Computed values

| crystal | space group | system | method | remark | bulk elastic modulus [GPa] | measured |
|---|---|---|---|---|---|---|
| cubic perovskite SrTaO3 | Pm-3m, #221 | - | DFT (PBE) | - | 184 | - |
| Fe3 Zn1 | Pm-3m, #221 | - | DFT-LDA | - | 204 | - |
| GaSc3AlN5 | Cm | - | PET-OMAD-S (machine-learned potential) | - | 211 | - |
| ZnSiN2 | P3m1 | - | PET-OMat-S (machine-learned potential) | - | 162 | - |
| NaAu3Se2 | P-3m1 | - | vdW-DF-cx | - | 29 | - |
| Pt4GeSi | C2/m | - | PET-OMat-S (machine-learned potential) | - | 187 | - |
| fcc ruthenium | - | - | r2SCAN meta-GGA | - | 333 | Ru (P63/mmc): bulk modulus = 321 GPa |
| Al1 Fe1 La2 O6 | P4/mmm, #123 | - | PET-OMat-S (machine-learned potential) | - | 128 | - |
| SrGaGeH | P3m1 | - | DFT (PBEsol) | - | 52 | - |
| FeNbO4 | Cmmm | - | MACE-MPA-0 (machine-learned potential) | not the ground state | 197 | - |
| Ni3 Sc1 | Pm-3m, #221 | fixed ScPd3 cell | DFT (PBEsol) | - | 48 | - |
| Nb2 O8 Ta1 Ti1 | Pmmm, #47 | - | PET-OMat-S (machine-learned potential) | - | 210 | - |